| compound | symmetry | system | method | mean atomic volume [Å3/atom] | experiment |
|---|---|---|---|---|---|
| Zr3Pt4Sb4 | I-42m | - | r²SCAN+rVV10 | 23.0 | - |
| Ir3Be4 | R-3 | - | DFT (r2SCAN) | 10.5 | - |
| ilmenite-type sodium manganese trichloride | - | - | DFT (PBE) | 24.0 | volume = 23.36 Å³/atom (diffraction) |
| NbFeSi | Pnma | spin polarization neglected | DFT (r2SCAN) | 13.3 | - |
| NaP2N4H | P1 | - | hybrid DFT (HSE06) | 10.5 | - |
| CoMnTi2O6 | P1 | - | r²SCAN+U | 10.7 | - |
| perovskite barium metastannate | - | - | HSEsol | 13.7 | volume = 13.87 Å³/atom (diffraction) |
| TiRhIr | Pnma | - | DFT (r2SCAN) | 14.4 | - |
| Pt6Sb | P4/mmm | - | DFT (r2SCAN) | 17.0 | - |
| Pd3O2(P2O7) | C2/m | - | DFT (r2SCAN) | 15.7 | - |
| potassium tetrafluoromanganate(III) | P2_1/c | - | DFT (PBE) | 16.0 | - |
| Ba2TaO3(BO3) | Cmc21 | - | DFT (r2SCAN) | 15.0 | - |
| Y2MnCrO7 | Imma | - | hybrid DFT (HSE06) | 11.0 | - |
| Ba4Fe3TiO12 | Im-3 | - | r²SCAN+U | 12.6 | - |
| Li2BaTe2 | I4/mmm | - | DFT (PBE) | 28.8 | - |
| LuY2O4Br | R-3m | - | hybrid DFT (HSE06) | 16.3 | - |